Relaxed structures from a DFT study of interstitial Mo in InAs (F-43m)

They can include metastable forms and reference structures, such as a clean host or a free molecule. Learned potentials proposed many of the starting structures, and made any amorphous part.

A periodic cell (As27In27Mo, charge +2, net moment 4 μB), relaxed in HSE06:
55
Lattice="9.1235 0 -9.1235 0 9.1235 -9.1235 9.1235 9.1235 0" pbc="T T T"
As 10.68 10.664 -16.702
As 13.711 13.66 -16.742
As 16.727 16.715 -16.726
In 9.131 6.084 -15.198
As 10.645 7.586 -13.683
As 13.712 10.589 -13.713
As 7.63 10.665 -13.651
As 16.739 13.657 -13.71
As 13.717 16.726 -13.727
As 10.696 13.67 -13.636
In 9.136 3.055 -12.162
In 6.194 6.088 -12.184
In 9.127 9.09 -12.172
In 12.162 11.986 -12.168
Mo 12.186 15.344 -12.145
As 10.649 4.557 -10.65
As 16.701 10.663 -10.679
As 13.636 13.656 -10.691
As 7.617 7.601 -10.624
As 13.683 7.586 -10.646
As 10.616 10.59 -10.618
As 4.589 10.658 -10.619
As 7.59 13.66 -10.621
As 10.604 16.727 -10.614
In 9.056 0.128 -9.052
In 6.1 3.045 -9.102
In 12.164 3.057 -9.135
In 9.132 6.061 -9.133
In 6.09 9.111 -9.117
In 12.172 9.091 -9.128
In 9.12 12.145 -9.121
In 3.02 6.092 -9.01
As 7.606 4.569 -7.6
As 4.583 7.602 -7.587
As 10.623 7.6 -7.62
As 7.602 10.63 -7.604
As 13.65 10.661 -7.627
As 10.62 13.659 -7.59
In 12.18 6.082 -6.194
In 6.154 0.128 -6.15
In 9.118 3.048 -6.093
In 3.043 3.056 -6.07
In 6.074 6.061 -6.072
In 3.034 9.09 -6.078
In 9.116 9.109 -6.09
In 6.084 12.144 -6.086
As 4.556 4.558 -4.557
As 7.588 7.6 -4.582
As 10.619 10.652 -4.588
In 3.044 0.141 -3.039
In 6.073 3.058 -3.044
In 3.042 6.077 -3.04
In 9.017 6.081 -3.029
In 6.079 9.091 -3.034
In 6.078 6.086 -0.007

A periodic cell (As27In27Mo, net moment 2 μB), relaxed in HSE06:
55
Lattice="9.1235 0 -9.1235 0 9.1235 -9.1235 9.1235 9.1235 0" pbc="T T T"
In 15.246 15.187 -18.169
In 12.19 12.223 -18.145
As 10.667 10.644 -16.704
As 16.715 16.802 -16.711
As 13.784 13.643 -16.593
In 12.19 9.125 -15.177
In 9.218 12.218 -15.186
In 18.163 15.18 -15.238
In 12.273 15.4 -15.098
As 16.594 13.64 -13.766
As 10.626 7.547 -13.724
As 7.662 10.734 -13.666
As 13.691 10.729 -13.69
Mo 13.683 13.53 -13.698
As 13.686 17.101 -13.679
As 10.767 13.652 -13.605
In 15.088 15.385 -12.27
In 12.149 6.078 -12.15
In 9.059 9.034 -12.237
In 18.149 12.214 -12.184
In 9.203 15.189 -12.126
In 11.966 11.974 -11.969
As 13.602 13.647 -10.762
As 7.577 7.524 -10.671
As 16.707 10.639 -10.661
As 10.657 16.801 -10.653
As 10.647 4.521 -10.648
As 13.724 7.549 -10.632
As 10.546 10.409 -10.553
As 4.581 10.736 -10.583
As 7.642 13.693 -10.607
In 6.009 9.032 -9.188
In 15.185 12.213 -9.216
In 12.126 15.184 -9.196
In 9.127 0.041 -9.118
In 9.122 6.021 -9.128
In 12.236 9.036 -9.067
In 9.128 12.11 -9.128
As 7.711 10.397 -7.715
As 13.662 10.732 -7.663
As 7.599 4.524 -7.601
As 4.523 7.549 -7.617
As 10.666 7.524 -7.59
As 10.603 13.69 -7.638
In 6.296 11.954 -6.287
In 6.135 0.21 -6.136
In 3.022 3.09 -6.1
In 6.097 6.077 -6.096
In 9.191 9.03 -6.015
As 4.561 4.572 -4.562
As 10.581 10.733 -4.583
As 7.619 7.55 -4.527
In 6.06 9.126 -3.067
In 2.984 0.213 -2.984
In 6.102 3.092 -3.022

A periodic cell (As27In27Mo, charge +1, net moment 3 μB), relaxed in HSE06 with forces of up to 0.10 eV/Å left:
55
Lattice="9.1235 0 -9.1235 0 9.1235 -9.1235 9.1235 9.1235 0" pbc="T T T"
In 15.215 15.218 -18.237
As 13.728 13.612 -16.775
As 10.665 10.68 -16.697
As 16.724 16.758 -16.723
In 9.116 6.097 -15.208
In 12.161 9.117 -15.194
As 13.847 16.586 -13.844
As 10.648 7.591 -13.687
As 13.694 10.629 -13.69
As 7.636 10.679 -13.662
As 16.778 13.623 -13.715
As 10.697 13.733 -13.629
In 6.205 6.043 -12.207
In 9.142 9.113 -12.171
In 12.172 12.105 -12.154
Mo 12.086 15.655 -12.231
As 10.651 4.556 -10.654
As 7.617 7.6 -10.654
As 16.696 10.673 -10.67
As 13.637 13.744 -10.687
As 13.687 7.584 -10.646
As 4.581 10.639 -10.628
As 10.638 10.627 -10.633
As 7.556 13.611 -10.599
As 10.481 16.588 -10.478
In 9.089 0.116 -9.086
In 6.075 3.074 -9.135
In 9.135 6.077 -9.145
In 6.081 9.091 -9.128
In 12.173 9.107 -9.14
In 9.116 12.12 -9.097
In 2.993 6.044 -8.995
As 7.602 4.585 -7.611
As 4.554 7.601 -7.591
As 10.648 7.593 -7.623
As 7.612 10.578 -7.589
As 13.662 10.674 -7.637
As 10.608 13.624 -7.549
In 12.226 6.053 -6.229
In 6.113 0.119 -6.111
In 3.043 3.03 -6.059
In 9.127 3.08 -6.078
In 6.068 6.079 -6.08
In 9.154 9.087 -6.056
In 6.105 12.124 -6.087
As 4.561 4.555 -4.563
As 7.586 7.593 -4.562
As 10.653 10.631 -4.557
In 3.064 0.08 -3.028
In 0.028 3.028 -3.039
In 6.061 3.035 -3.045
In 3.046 6.073 -3.047
In 8.975 6.053 -2.979
In 6.069 9.109 -3.039
In 3.037 3.035 -0.026

A periodic cell (As27In27Mo, charge +3, net moment 1 μB), relaxed in HSE06:
55
Lattice="9.1235 0 -9.1235 0 9.1235 -9.1235 9.1235 9.1235 0" pbc="T T T"
As 13.73 13.641 -16.77
As 10.704 10.674 -16.698
As 16.732 16.691 -16.732
In 9.138 6.086 -15.187
As 10.651 7.582 -13.68
As 13.727 10.588 -13.722
As 16.752 13.648 -13.712
As 13.664 16.641 -13.686
As 7.624 10.657 -13.644
As 10.751 13.722 -13.602
In 6.262 6.096 -12.174
In 9.14 9.09 -12.178
In 12.171 11.953 -12.177
Mo 12.181 15.27 -12.155
As 10.659 4.559 -10.659
As 13.689 7.582 -10.657
As 16.717 10.652 -10.69
As 13.603 13.716 -10.737
As 10.643 16.644 -10.667
As 7.633 7.622 -10.609
As 4.592 10.641 -10.625
As 10.62 10.593 -10.619
As 7.583 13.637 -10.627
In 6.128 3.017 -9.072
In 9.149 6.059 -9.147
In 6.099 9.129 -9.111
In 12.178 9.079 -9.146
In 9.13 12.15 -9.126
In 9.062 0.131 -9.026
In 3.036 6.078 -8.949
As 7.604 4.599 -7.607
As 4.596 7.62 -7.585
As 10.617 7.613 -7.63
As 7.612 10.644 -7.604
As 13.626 10.654 -7.622
As 10.615 13.647 -7.575
In 12.18 6.064 -6.272
In 6.17 0.127 -6.176
In 9.094 3.047 -6.111
In 3.039 3.054 -6.05
In 6.062 6.061 -6.067
In 3.034 9.085 -6.068
In 9.122 9.123 -6.096
In 6.09 12.152 -6.088
As 4.553 4.559 -4.556
As 7.585 7.613 -4.606
As 10.619 10.643 -4.583
In 6.059 3.05 -3.052
In 3.045 0.137 -3.042
In 0.027 3.055 -3.037
In 3.047 6.078 -3.044
In 8.952 6.09 -3.03
In 6.082 9.085 -3.036
In 3.047 3.052 -0.036
In 6.082 6.083 -0.028

A periodic cell (As27In27Mo, charge +3, net moment 3 μB), relaxed in DD-RSH-CAM:
55
Lattice="9.1235 0 -9.1235 0 9.1235 -9.1235 9.1235 9.1235 0" pbc="T T T"
As 13.713 13.648 -16.755
As 10.694 10.653 -16.71
As 16.731 16.678 -16.732
As 10.654 7.58 -13.681
As 13.718 10.592 -13.72
As 16.751 13.651 -13.715
As 13.668 16.667 -13.686
As 7.631 10.656 -13.645
As 10.716 13.703 -13.623
In 6.252 6.079 -12.162
In 9.142 9.086 -12.177
In 12.166 11.966 -12.174
Mo 12.187 15.291 -12.15
As 10.653 4.556 -10.655
As 13.683 7.58 -10.655
As 16.712 10.649 -10.691
As 13.621 13.684 -10.718
As 10.652 16.667 -10.667
As 7.628 7.622 -10.613
As 10.619 10.592 -10.62
As 4.6 10.657 -10.615
As 7.586 13.648 -10.625
In 6.136 3.017 -9.07
In 9.144 6.061 -9.148
In 6.104 9.131 -9.108
In 12.179 9.085 -9.145
In 9.131 12.152 -9.129
In 9.047 0.114 -9.035
In 3.053 6.081 -8.957
As 7.611 4.592 -7.601
As 4.603 7.622 -7.581
As 10.611 7.619 -7.635
As 13.644 10.646 -7.621
As 7.61 10.654 -7.604
As 10.626 13.649 -7.585
In 12.164 6.078 -6.257
In 6.181 0.113 -6.167
In 9.1 3.029 -6.121
In 3.05 3.053 -6.063
In 0.027 6.077 -6.065
In 6.066 6.06 -6.064
In 3.035 9.085 -6.069
In 9.115 9.125 -6.099
In 6.085 12.152 -6.085
As 4.557 4.556 -4.557
As 7.582 7.618 -4.601
As 10.616 10.654 -4.595
In 6.069 3.054 -3.051
In 8.964 6.074 -3.052
In 3.049 0.17 -3.042
In 0.023 3.056 -3.04
In 3.045 6.07 -3.043
In 6.071 9.085 -3.036
In 3.04 3.054 -0.025
In 6.068 6.076 -0.026

A periodic cell (As27In27Mo), relaxed in DD-RSH-CAM:
55
Lattice="9.1235 0 -9.1235 0 9.1235 -9.1235 9.1235 9.1235 0" pbc="T T T"
In 12.198 12.185 -18.205
In 15.229 15.198 -18.213
As 10.655 10.665 -16.713
As 13.732 13.693 -16.666
As 16.736 16.756 -16.735
In 12.172 9.147 -15.198
In 9.178 12.193 -15.163
In 18.201 15.191 -15.22
In 15.198 18.231 -15.2
As 10.645 7.579 -13.717
As 7.6 10.656 -13.701
As 13.697 10.679 -13.683
Mo 13.695 13.749 -13.671
As 16.641 13.692 -13.726
As 13.68 16.702 -13.686
As 10.719 13.708 -13.641
In 12.158 6.085 -12.16
In 9.118 9.106 -12.226
In 15.211 9.144 -12.164
In 6.086 12.167 -12.162
In 18.188 12.184 -12.205
In 12.162 18.232 -12.173
In 6.156 6.194 -12.079
In 12.077 12.057 -12.069
In 9.162 15.201 -12.145
As 10.652 4.519 -10.664
As 13.715 7.58 -10.65
As 4.546 10.652 -10.652
As 13.646 13.699 -10.703
As 7.663 7.634 -10.587
As 10.592 10.553 -10.597
As 16.721 10.658 -10.644
As 7.607 13.688 -10.645
As 10.632 16.758 -10.629
In 15.171 12.183 -9.167
In 12.142 15.196 -9.155
In 9.128 0.043 -9.113
In 9.122 5.994 -9.127
In 6.023 9.104 -9.133
In 12.221 9.105 -9.12
In 9.127 12.181 -9.127
As 10.588 7.626 -7.669
As 7.66 10.547 -7.667
As 7.591 4.522 -7.588
As 4.533 7.581 -7.599
As 13.694 10.653 -7.6
As 10.638 13.686 -7.601
In 12.093 6.183 -6.168
In 6.179 12.046 -6.185
In 3.04 3.045 -6.082
In 6.089 6.085 -6.087
In 9.134 9.101 -6.033
As 4.562 4.565 -4.561
As 10.641 10.656 -4.554
As 7.602 7.582 -4.536

A periodic cell (As27In27Mo, charge -2), relaxed in DD-RSH-CAM:
55
Lattice="9.1235 0 -9.1235 0 9.1235 -9.1235 9.1235 9.1235 0" pbc="T T T"
In 12.156 12.194 -18.196
In 15.136 15.241 -18.071
As 10.622 10.712 -16.675
As 13.696 13.615 -16.615
As 16.738 16.747 -16.641
In 9.123 6.06 -15.16
In 12.194 9.201 -15.202
In 6.194 9.14 -15.057
In 9.255 12.365 -15.129
In 12.269 14.933 -14.864
As 10.667 7.64 -13.697
As 13.857 10.532 -13.666
As 16.785 13.608 -13.673
As 7.709 10.757 -13.624
As 13.559 16.894 -13.628
As 10.573 13.51 -13.108
In 15.169 15.07 -12.258
In 9.201 9.174 -12.111
Mo 12.498 14.869 -12.052
In 12.636 12.1 -11.996
As 10.742 16.59 -11.573
As 7.6 7.543 -10.756
As 10.664 4.574 -10.652
As 4.49 10.705 -10.679
As 13.714 7.584 -10.612
As 17.029 10.361 -10.6
As 10.828 10.614 -10.602
As 7.434 13.69 -10.511
As 13.585 13.86 -10.053
In 6.038 9.073 -9.286
In 15.324 11.964 -9.315
In 9.17 12.149 -9.226
In 11.604 15.743 -9.226
In 9.114 6.102 -9.115
In 0.387 8.772 -9.038
In 12.182 9.017 -8.975
As 4.413 7.67 -7.762
As 7.629 10.557 -7.762
As 7.604 4.461 -7.694
As 10.57 13.818 -7.743
As 13.799 10.583 -7.588
As 10.766 7.361 -7.455
In 5.93 6.008 -6.38
In 12.217 12.296 -6.357
In 9.148 9.019 -6.203
In 6.204 12.066 -6.112
As 10.495 10.892 -4.904
As 7.411 7.571 -4.838
As 4.534 4.577 -4.646
In 2.961 0.443 -3.347
In 8.661 5.969 -3.205
In 6.045 3.081 -3.054
In 3.062 6.107 -3.063
In 0.035 2.989 -3.009
In 6.221 9.03 -3.01

A periodic cell (As27In27Mo, charge -4, net moment 2 μB), relaxed in DD-RSH-CAM:
55
Lattice="9.1235 0 -9.1235 0 9.1235 -9.1235 9.1235 9.1235 0" pbc="T T T"
As 10.492 10.588 -16.812
As 13.697 13.443 -16.81
As 16.696 16.683 -16.814
In 9.615 12.392 -14.933
As 13.992 16.742 -13.958
As 16.781 13.595 -13.776
As 10.619 7.623 -13.738
As 7.704 10.787 -13.746
As 13.475 10.773 -13.743
In 11.454 12.466 -12.775
In 15.211 15.123 -12.27
In 12.352 17.928 -12.262
In 9.044 9.122 -12.174
In 14.992 9.329 -12.174
In 6.073 12.077 -12.147
Mo 11.714 15.143 -11.828
In 9.033 15.348 -11.487
As 13.529 13.427 -11.101
As 10.553 10.792 -10.803
As 10.652 4.484 -10.679
As 7.608 7.477 -10.677
As 13.614 7.637 -10.672
As 4.623 10.447 -10.683
As 16.506 10.859 -10.61
As 7.459 13.534 -10.441
As 11.018 16.944 -10.137
In 18.034 9.144 -9.324
In 12.146 9.354 -9.323
In 2.995 11.937 -9.223
In 9.197 6.057 -9.086
In 15.05 6.052 -9.1
In 6.164 9.022 -9.056
In 6.013 3.515 -9.046
In 9.059 11.977 -8.997
In 12.384 14.883 -9.033
As 10.808 7.709 -7.836
As 13.732 10.761 -7.71
As 4.658 7.456 -7.523
As 10.663 13.541 -7.549
As 7.814 4.565 -7.391
As 7.784 10.299 -7.378
In 12.376 6.133 -6.342
In 6.255 0.189 -6.222
In 3.032 9.123 -6.233
In 9.143 15.188 -6.152
In 6.151 11.962 -6.114
In 12.171 12.031 -6.005
In 6.263 6.104 -5.885
In 9.406 8.588 -5.756
As 10.301 6.027 -4.826
As 4.572 4.516 -4.54
As 10.738 10.468 -4.443
As 7.519 7.646 -4.146
In 3.004 6.072 -3.078
In 9.119 12.061 -3.063

A periodic cell (As27In27Mo, charge -3, net moment 3 μB), relaxed in DD-RSH-CAM:
55
Lattice="9.1235 0 -9.1235 0 9.1235 -9.1235 9.1235 9.1235 0" pbc="T T T"
In 15.147 15.2 -18.162
As 13.628 13.582 -16.722
As 16.796 16.682 -16.701
As 10.633 10.715 -16.639
In 11.895 14.889 -15.177
In 6.359 9.196 -15.109
In 12.198 9.258 -15.051
As 13.573 16.775 -14.098
As 16.807 13.542 -13.849
As 10.698 7.605 -13.667
As 7.825 10.849 -13.704
As 13.728 10.748 -13.537
As 10.78 13.378 -13.169
In 6.368 6.369 -12.698
Mo 12.599 15.073 -12.329
In 12.08 18.051 -12.254
In 9.401 9.353 -12.179
In 6.081 12.085 -12.161
In 9.034 15.09 -12.152
In 12.892 12.38 -11.472
As 7.817 7.721 -10.92
As 4.494 10.481 -10.764
As 10.656 4.489 -10.679
As 13.695 7.616 -10.612
As 16.707 10.678 -10.619
As 7.51 13.617 -10.551
As 10.444 16.733 -10.638
As 10.85 10.775 -10.542
As 5.136 5.972 -10.324
In 5.803 8.604 -9.426
In 14.854 12.281 -9.41
In 9.02 6.051 -9.272
In 3.058 12.04 -9.181
In 9.098 0.101 -9.052
In 9.008 11.969 -9.103
In 11.933 15.161 -9.119
In 12.181 9.095 -8.981
As 7.445 4.518 -7.801
As 7.371 10.33 -7.824
As 10.583 7.449 -7.636
As 10.601 13.485 -7.602
As 4.306 7.593 -7.492
As 13.823 10.583 -7.531
In 9.236 3.449 -6.151
In 5.973 6.028 -6.199
In 9 9.012 -6.194
In 6.089 11.979 -6.186
In 0.117 6.034 -6.104
In 12.189 11.999 -6.063
As 4.542 4.481 -4.566
As 7.538 7.467 -4.611
As 10.559 10.486 -4.636
In 6.147 9.099 -3.063
In 9.142 12.069 -3.07
In 3.079 6.058 -3.019

A periodic cell (As27In27Mo, charge -1, net moment 3 μB), relaxed in DD-RSH-CAM:
55
Lattice="9.1235 0 -9.1235 0 9.1235 -9.1235 9.1235 9.1235 0" pbc="T T T"
In 9.093 9.207 -18.056
As 13.779 13.641 -16.795
As 16.706 16.696 -16.666
As 10.689 10.706 -16.648
In 6.059 9.124 -15.159
In 9.144 12.226 -15.151
As 13.81 10.54 -13.755
As 10.864 13.658 -13.752
As 10.674 7.604 -13.689
As 7.627 10.648 -13.681
As 16.807 13.595 -13.73
As 13.681 16.658 -13.648
In 9.156 9.129 -12.162
In 12.308 12.033 -12.228
In 6.083 12.146 -12.166
In 9.088 15.114 -12.168
In 15.336 15.117 -12.218
Mo 11.875 15.144 -11.841
As 13.758 13.661 -10.751
As 10.367 17.022 -10.77
As 10.673 4.541 -10.664
As 7.635 7.576 -10.676
As 13.716 7.609 -10.664
As 4.577 10.614 -10.662
As 10.695 10.648 -10.68
As 16.747 10.636 -10.601
As 7.58 13.647 -10.643
In 6.072 9.059 -9.154
In 9.164 12.168 -9.159
In 11.911 15.261 -9.161
In 9.147 6.062 -9.138
In 12.19 9.134 -9.144
In 3.068 12.145 -9.139
In 15.197 12.189 -9.144
As 4.497 7.536 -7.694
As 7.649 10.572 -7.677
As 7.615 4.557 -7.61
As 10.682 7.59 -7.642
As 13.709 10.646 -7.613
As 10.613 13.673 -7.572
In 12.263 6.058 -6.213
In 0.023 6.067 -6.054
In 6.055 6.097 -6.141
In 3.089 9.086 -6.114
In 9.147 9.081 -6.101
In 6.154 12.11 -6.148
In 12.178 12.174 -6.117
As 4.583 4.551 -4.586
As 7.629 7.532 -4.606
As 10.667 10.642 -4.631
In 3.021 0.054 -3.063
In 3.075 6.074 -3.055
In 6.189 9.08 -3.043
In 9.167 12.094 -3.029
In 6.119 6.094 -0.034

A periodic cell (As27In27Mo, charge +4), relaxed in DD-RSH-CAM:
55
Lattice="9.1235 0 -9.1235 0 9.1235 -9.1235 9.1235 9.1235 0" pbc="T T T"
As 13.72 13.636 -16.769
As 10.699 10.666 -16.707
As 16.733 16.697 -16.732
In 9.148 6.099 -15.19
As 10.657 7.583 -13.677
As 13.728 10.59 -13.73
As 16.765 13.641 -13.717
As 13.636 16.586 -13.651
As 7.632 10.666 -13.641
As 10.758 13.737 -13.581
In 6.293 6.106 -12.181
In 9.139 9.088 -12.188
In 12.173 11.92 -12.168
Mo 12.169 15.175 -12.168
As 13.579 13.723 -10.759
As 10.66 4.56 -10.662
As 13.682 7.583 -10.657
As 16.711 10.661 -10.695
As 10.685 16.585 -10.7
As 7.635 7.632 -10.598
As 4.592 10.639 -10.621
As 10.61 10.59 -10.611
As 7.57 13.632 -10.618
In 9.147 6.044 -9.153
In 6.138 3.027 -9.067
In 15.195 6.098 -9.146
In 6.105 9.143 -9.106
In 12.19 9.087 -9.142
In 9.132 12.16 -9.125
In 9.048 0.148 -9.032
In 3.031 6.108 -8.914
As 7.609 4.599 -7.603
As 4.615 7.633 -7.573
As 10.596 7.629 -7.643
As 7.612 10.661 -7.604
As 13.64 10.655 -7.623
As 10.622 13.639 -7.57
In 12.192 6.109 -6.309
In 6.185 0.145 -6.171
In 9.094 3.042 -6.125
In 6.062 6.046 -6.064
In 3.022 9.088 -6.07
In 9.115 9.137 -6.098
In 6.09 12.161 -6.086
In 3.06 3.046 -6.048
As 4.552 4.56 -4.551
As 7.575 7.627 -4.615
As 10.625 10.639 -4.588
In 6.05 3.044 -3.06
In 3.047 0.132 -3.04
In 0.039 3.048 -3.031
In 3.046 6.077 -3.042
In 8.911 6.104 -3.023
In 6.074 9.088 -3.024
In 3.033 3.046 -0.041

A periodic cell (As27In27Mo, charge +4, net moment 2 μB), relaxed in DD-RSH-CAM:
55
Lattice="9.1235 0 -9.1235 0 9.1235 -9.1235 9.1235 9.1235 0" pbc="T T T"
As 13.723 13.638 -16.773
As 10.711 10.653 -16.707
As 16.732 16.66 -16.733
In 12.164 9.092 -15.167
As 10.657 7.582 -13.677
As 13.723 10.613 -13.715
As 16.758 13.643 -13.717
As 7.624 10.645 -13.626
As 10.715 13.744 -13.635
As 13.632 16.63 -13.646
In 6.302 6.099 -12.172
In 9.165 9.09 -12.17
In 12.171 11.98 -12.173
Mo 12.175 15.199 -12.163
As 10.658 4.554 -10.661
As 13.682 7.58 -10.661
As 16.716 10.638 -10.713
As 13.634 13.757 -10.698
As 10.694 16.631 -10.697
As 7.646 7.64 -10.601
As 4.6 10.644 -10.612
As 10.624 10.615 -10.62
As 7.576 13.634 -10.621
In 9.158 6.059 -9.162
In 12.171 9.082 -9.166
In 6.109 9.136 -9.101
In 9.129 12.156 -9.122
In 9.026 0.131 -9.014
In 6.16 2.963 -9.048
In 3.043 6.096 -8.901
As 7.6 4.613 -7.612
As 4.612 7.642 -7.56
As 10.603 7.63 -7.649
As 13.62 10.636 -7.62
As 7.612 10.657 -7.603
As 10.62 13.642 -7.57
In 12.177 6.083 -6.31
In 6.199 0.127 -6.195
In 9.055 2.991 -6.154
In 0.032 6.077 -6.053
In 6.054 6.06 -6.052
In 9.112 9.129 -6.105
In 6.09 12.157 -6.09
In 3.047 3.053 -6.048
As 4.554 4.553 -4.553
As 7.573 7.627 -4.612
As 10.613 10.646 -4.598
In 3.045 0.175 -3.042
In 0.036 3.055 -3.043
In 6.052 3.051 -3.047
In 3.046 6.072 -3.044
In 8.917 6.091 -3.032
In 6.056 9.082 -3.044
In 3.043 3.053 -0.041
In 6.063 6.076 -0.039

A periodic cell (As27In27Mo, charge +2, net moment 2 μB), relaxed in DD-RSH-CAM with forces of up to 0.12 eV/Å left:
55
Lattice="9.1235 0 -9.1235 0 9.1235 -9.1235 9.1235 9.1235 0" pbc="T T T"
As 13.713 13.648 -16.754
As 10.68 10.682 -16.699
As 16.729 16.736 -16.725
In 9.125 6.09 -15.207
As 10.64 7.585 -13.687
As 13.716 10.572 -13.721
As 7.639 10.688 -13.654
As 16.751 13.649 -13.715
As 13.699 16.662 -13.715
As 10.766 13.728 -13.56
In 6.219 6.075 -12.181
In 12.163 6.088 -12.162
In 9.115 9.091 -12.183
In 12.163 11.936 -12.165
Mo 12.181 15.324 -12.15
As 13.57 13.701 -10.766
As 10.649 4.563 -10.653
As 16.702 10.678 -10.67
As 7.613 7.605 -10.623
As 13.687 7.587 -10.641
As 4.582 10.645 -10.629
As 10.608 10.573 -10.61
As 7.576 13.649 -10.615
As 10.612 16.665 -10.639
In 9.076 0.134 -9.058
In 6.088 3.08 -9.107
In 9.128 6.059 -9.135
In 15.208 6.094 -9.121
In 6.089 9.121 -9.117
In 12.185 9.093 -9.115
In 9.124 12.147 -9.122
In 3.025 6.083 -8.991
As 7.608 4.574 -7.597
As 4.585 7.607 -7.592
As 10.616 7.604 -7.623
As 7.604 10.635 -7.601
As 13.656 10.674 -7.621
As 10.619 13.652 -7.582
In 12.181 6.079 -6.228
In 6.152 0.136 -6.13
In 3.043 3.051 -6.061
In 9.144 3.093 -6.076
In 6.069 6.059 -6.076
In 3.021 9.088 -6.09
In 9.12 9.116 -6.085
In 6.08 12.146 -6.081
As 4.55 4.565 -4.554
As 7.582 7.605 -4.589
As 10.627 10.643 -4.579
In 3.046 0.11 -3.042
In 0.02 3.049 -3.038
In 6.062 3.052 -3.048
In 8.977 6.076 -3.028
In 6.09 9.093 -3.02
In 3.039 3.05 -0.026

A periodic cell (As27In27Mo, charge +2, net moment 4 μB), relaxed in DD-RSH-CAM:
55
Lattice="9.1235 0 -9.1235 0 9.1235 -9.1235 9.1235 9.1235 0" pbc="T T T"
As 10.681 10.662 -16.703
As 13.711 13.66 -16.742
As 16.727 16.715 -16.726
In 9.13 6.084 -15.198
As 10.645 7.585 -13.684
As 13.712 10.59 -13.713
As 16.739 13.658 -13.71
As 13.712 16.731 -13.721
As 7.629 10.664 -13.65
As 10.69 13.665 -13.643
In 9.135 3.056 -12.162
In 6.194 6.087 -12.181
In 9.128 9.09 -12.172
In 12.163 11.988 -12.167
Mo 12.182 15.328 -12.149
As 10.649 4.558 -10.651
As 16.702 10.662 -10.679
As 13.643 13.653 -10.684
As 7.617 7.602 -10.623
As 13.683 7.586 -10.646
As 10.616 10.59 -10.618
As 4.592 10.659 -10.616
As 7.591 13.661 -10.621
As 10.611 16.732 -10.618
In 9.061 0.122 -9.056
In 6.101 3.042 -9.101
In 12.164 3.058 -9.135
In 9.132 6.061 -9.134
In 6.092 9.113 -9.114
In 12.173 9.091 -9.128
In 9.121 12.146 -9.122
In 3.023 6.091 -9.008
As 7.606 4.569 -7.6
As 4.585 7.604 -7.587
As 10.621 7.602 -7.621
As 7.602 10.634 -7.603
As 13.65 10.66 -7.625
As 10.619 13.659 -7.591
In 12.178 6.084 -6.196
In 6.15 0.123 -6.145
In 9.116 3.044 -6.096
In 3.043 3.057 -6.071
In 6.073 6.061 -6.072
In 3.034 9.09 -6.077
In 9.115 9.11 -6.092
In 6.083 12.146 -6.085
As 4.556 4.558 -4.556
As 7.587 7.601 -4.584
As 10.616 10.654 -4.59
In 3.044 0.149 -3.04
In 6.074 3.058 -3.044
In 3.041 6.078 -3.04
In 9.016 6.082 -3.03
In 6.079 9.091 -3.033
In 6.078 6.086 -0.006

A periodic cell (As27In27Mo, net moment 2 μB), relaxed in DD-RSH-CAM:
55
Lattice="9.1235 0 -9.1235 0 9.1235 -9.1235 9.1235 9.1235 0" pbc="T T T"
In 15.242 15.179 -18.156
In 12.19 12.231 -18.129
As 10.668 10.636 -16.704
As 16.71 16.801 -16.705
As 13.787 13.64 -16.565
In 12.2 9.132 -15.168
In 9.237 12.228 -15.187
In 18.149 15.167 -15.233
In 12.297 15.429 -15.082
As 16.565 13.638 -13.761
As 10.625 7.539 -13.736
As 7.674 10.754 -13.662
As 13.694 10.755 -13.69
Mo 13.682 13.521 -13.696
As 13.689 17.155 -13.677
As 10.797 13.654 -13.606
In 9.05 9.02 -12.252
In 15.069 15.412 -12.285
In 18.133 12.217 -12.18
In 12.144 6.083 -12.147
In 9.217 15.178 -12.127
In 11.945 11.954 -11.956
As 13.598 13.642 -10.792
As 7.574 7.514 -10.674
As 16.707 10.627 -10.658
As 10.662 16.802 -10.654
As 10.648 4.512 -10.649
As 13.735 7.54 -10.633
As 4.586 10.753 -10.572
As 7.651 13.696 -10.597
As 10.536 10.373 -10.546
In 5.994 9.019 -9.196
In 15.184 12.22 -9.233
In 12.128 15.171 -9.207
In 9.127 0.03 -9.115
In 9.121 6.011 -9.128
In 12.248 9.023 -9.063
In 9.128 12.092 -9.128
As 7.719 10.361 -7.725
As 13.655 10.748 -7.675
As 7.597 4.514 -7.601
As 4.51 7.541 -7.617
As 10.672 7.512 -7.588
As 10.592 13.691 -7.645
In 6.319 11.939 -6.304
In 6.147 0.244 -6.149
In 3.019 3.103 -6.1
In 6.101 6.083 -6.102
In 9.198 9.014 -6.005
As 4.56 4.583 -4.564
As 10.568 10.746 -4.588
As 7.621 7.54 -4.516
In 6.054 9.131 -3.076
In 2.971 0.243 -2.972
In 6.104 3.109 -3.02
